{"formula": "monoclinic Fe9Au2Ga10", "sg": "C2/m", "xc": "PBE", "lattice constant a [Å]": 10.12, "lattice constant b [Å]": 7.671, "lattice constant c [Å]": 7.929, "β of the conventional cell [°]": 103.9}
{"formula": "orthorhombic Cu4Mn4PAs3", "sg": "Amm2", "case": "(001) plane strained biaxially by +2%", "xc": "PBEsol", "remark": "not the ground state; doubtful", "lattice constant a [Å]": 3.558, "lattice constant b [Å]": 7.204, "lattice constant c [Å]": 12.50, "shortest distance from As to its first shell of neighbours [Å]": 2.366, "longest distance from As to its first shell of neighbours [Å]": 2.742, "strain normal to the (001) plane [%]": -1.499}
{"formula": "2H-BaMnO3", "sg": "P6_3/mmc", "case": "(0001) plane strained biaxially by -0.75%", "xc": "PBEsol", "lattice constant a [Å]": 5.620, "lattice constant c [Å]": 4.878, "density [g/cm³]": 5.981, "mean distance to the nearest neighbour [Å]": 2.088, "shortest distance from Mn to its first shell of neighbours [Å]": 1.906, "longest distance from Mn to its first shell of neighbours [Å]": 1.906, "measured": "unstrained BaMnO3 (P63/mmc): a = 5.699, c = 4.814 Å (diffraction); unstrained BaMnO3 (β, hexagonal, P63/mmc): density 6.11 g/cm³ (X-ray density)"}
{"formula": "orthorhombic Ca4Mn6O13", "sg": "Fmm2", "xc": "PBE+U", "lattice constant a [Å]": 12.42, "lattice constant b [Å]": 12.42, "lattice constant c [Å]": 8.764}
{"formula": "hexagonal NbCrGe", "sg": "P-62m", "xc": "PBEsol", "lattice constant a [Å]": 6.690, "lattice constant c [Å]": 3.324, "density [g/cm³]": 8.411, "mean distance to the nearest neighbour [Å]": 2.499}
{"formula": "orthorhombic ordered Hf0.25Zr0.75O2", "sg": "Pmm2", "case": "(001) plane strained biaxially by -3%", "xc": "PBEsol", "lattice constant a [Å]": 3.471, "lattice constant b [Å]": 6.941, "lattice constant c [Å]": 5.244, "density [g/cm³]": 7.624, "mean distance to the nearest neighbour [Å]": 2.041, "shortest distance from O to its first shell of neighbours [Å]": 2.031}
{"formula": "MoCoSi4", "sg": "R-3m", "case": "at 10 GPa", "xc": "r2SCAN", "lattice constant a [Å]": 3.561, "lattice constant c [Å]": 21.94, "density [g/cm³]": 5.524, "mean distance to the nearest neighbour [Å]": 2.270, "mean distance from the Mo site to its 8 nearest neighbours [Å]": 2.577}
{"formula": "tetragonal Ni3Al2", "sg": "P4/mmm", "case": "(001) plane strained biaxially by +1.5%", "xc": "PBEsol", "lattice constant a [Å]": 2.922, "lattice constant c [Å]": 13.56, "density [g/cm³]": 6.602, "mean distance to the nearest neighbour [Å]": 2.459, "shortest distance from Al to its first shell of neighbours [Å]": 2.433, "longest distance from Al to its first shell of neighbours [Å]": 2.922}
{"formula": "tetragonal Zr3Ga2", "sg": "P4/mbm", "xc": "r2SCAN", "lattice constant a [Å]": 7.329, "lattice constant c [Å]": 3.707, "density [g/cm³]": 6.891, "mean distance to the nearest neighbour [Å]": 2.714, "shortest distance from Zr to its first shell of neighbours [Å]": 2.785, "longest distance from Zr to its first shell of neighbours [Å]": 3.707, "measured": "a = 7.349, c = 3.692 Å (U3Si2 type)"}
{"formula": "GeSn2N4", "sg": "Pm", "xc": "PBEsol", "lattice constant a [Å]": 8.458, "lattice constant b [Å]": 3.306, "lattice constant c [Å]": 8.484, "density [g/cm³]": 5.849, "mean distance to the nearest neighbour [Å]": 1.940, "β of the conventional cell [°]": 118.8}
{"formula": "rhombohedral Sr3InCoO6", "sg": "R-3c", "xc": "PBE+U", "lattice constant a [Å]": 9.681, "lattice constant c [Å]": 11.19}
{"formula": "rhombohedral SnGeSTe", "sg": "R3m", "xc": "r2SCAN", "lattice constant a [Å]": 4.131, "lattice constant c [Å]": 21.89, "density [g/cm³]": 5.405, "mean distance to the nearest neighbour [Å]": 2.764}
{"formula": "orthorhombic LaPdFeGe2", "sg": "F222", "case": "(001) plane strained biaxially by -1.6%", "xc": "PBEsol", "lattice constant a [Å]": 5.885, "lattice constant b [Å]": 5.902, "lattice constant c [Å]": 10.36, "density [g/cm³]": 8.245, "mean distance to the nearest neighbour [Å]": 2.601, "shortest distance from Ge to its first shell of neighbours [Å]": 2.447}
{"formula": "rhombohedral ordered Sn0.1Ge0.7Si0.2", "sg": "R3m", "case": "(0001) plane strained biaxially by +1%", "xc": "PBE", "lattice constant a [Å]": 4.130, "lattice constant c [Å]": 50.04, "density [g/cm³]": 4.604, "mean distance to the nearest neighbour [Å]": 2.490, "shortest distance from Si to its first shell of neighbours [Å]": 2.434, "longest distance from Si to its first shell of neighbours [Å]": 2.630}
{"formula": "CrNbCSi", "sg": "R3m", "case": "-2.4% biaxial strain in the (0001) plane", "xc": "PBEsol", "lattice constant a [Å]": 2.898, "lattice constant c [Å]": 19.55, "density [g/cm³]": 6.480, "mean distance to the nearest neighbour [Å]": 2.151, "shortest distance from C to its first shell of neighbours [Å]": 1.926, "longest distance from C to its first shell of neighbours [Å]": 2.161}
{"formula": "rhombohedral Tb2Co15Ga2C3", "sg": "R-3m", "xc": "PBE", "lattice constant a [Å]": 8.589, "lattice constant c [Å]": 12.33}
{"formula": "Zr4V4W3Re", "sg": "C2/m", "case": "-2% uniaxial strain along [100]", "xc": "PBE", "lattice constant a [Å]": 9.000, "lattice constant b [Å]": 5.346, "lattice constant c [Å]": 9.158, "density [g/cm³]": 10.39, "mean distance to the nearest neighbour [Å]": 2.763, "shortest distance from Re to its first shell of neighbours [Å]": 2.636}
{"formula": "orthorhombic ordered Hf0.25Ti0.75O2", "sg": "Cmmm", "xc": "PBEsol", "lattice constant a [Å]": 6.551, "lattice constant b [Å]": 6.592, "lattice constant c [Å]": 6.026, "density [g/cm³]": 5.744, "mean distance to the nearest neighbour [Å]": 1.959}
{"formula": "Ba4Ti3O10", "sg": "Cmce", "case": "-2.4% uniaxial strain along [010]", "xc": "PBEsol", "lattice constant a [Å]": 5.648, "lattice constant b [Å]": 5.500, "lattice constant c [Å]": 29.30, "density [g/cm³]": 6.223, "mean distance to the nearest neighbour [Å]": 2.146, "shortest distance from Ba to its first shell of neighbours [Å]": 2.731}
{"formula": "rutile HfO2", "xc": "PBEsol", "lattice constant a [Å]": 4.830, "lattice constant c [Å]": 3.210, "density [g/cm³]": 9.335, "mean distance to the nearest neighbour [Å]": 2.084, "shortest distance from Hf to its first shell of neighbours [Å]": 2.084, "longest distance from Hf to its first shell of neighbours [Å]": 2.085, "measured": "HfO2 (phase not stated): density 10.108 g/cm³ (X-ray diffraction)"}
{"formula": "calcite-type ZnCO3", "case": "uniaxially strained by +0.5% along [1-100]", "xc": "PBEsol", "lattice constant a [Å]": 4.672, "lattice constant c [Å]": 14.85, "density [g/cm³]": 4.466, "mean distance to the nearest neighbour [Å]": 1.452, "shortest distance from Zn to its first shell of neighbours [Å]": 2.098, "longest distance from Zn to its first shell of neighbours [Å]": 2.110, "measured": "unstrained ZnCO3 (R-3c): density 4.4 g/cm³ (298 K); unstrained ZnCO3 (smithsonite, R-3c): a = 4.66, c = 14.99 Å"}
{"formula": "rhombohedral ordered Ga0.5Al1.5O3", "sg": "R-3", "case": "uniaxially strained by +2% along [11-20]", "xc": "PBE", "lattice constant a [Å]": 4.875, "lattice constant c [Å]": 26.43, "density [g/cm³]": 4.462, "mean distance to the nearest neighbour [Å]": 1.886, "shortest distance from Al to its first shell of neighbours [Å]": 1.874, "longest distance from Al to its first shell of neighbours [Å]": 2.051}
{"formula": "trigonal HfTiSn3S5Se5", "sg": "P3m1", "case": "(0001) plane strained biaxially by -2.25%", "xc": "PBE+D3(BJ)", "lattice constant a [Å]": 3.600, "lattice constant c [Å]": 29.80, "density [g/cm³]": 5.648, "mean distance to the nearest neighbour [Å]": 2.581, "shortest distance from Se to its first shell of neighbours [Å]": 2.659, "longest distance from Se to its first shell of neighbours [Å]": 2.672}
{"formula": "rutile-type IrO2", "case": "(110) plane strained biaxially by +2%", "xc": "r2SCAN", "lattice constant a [Å]": 4.529, "lattice constant c [Å]": 3.242, "density [g/cm³]": 11.20, "mean distance to the nearest neighbour [Å]": 1.986, "shortest distance from Ir to its first shell of neighbours [Å]": 1.958, "longest distance from Ir to its first shell of neighbours [Å]": 2.039, "measured": "unstrained IrO2 (P42/mnm): density 11.7 g/cm³; unstrained IrO2 (rutile, P42/mnm): a = 4.499, c = 3.155 Å"}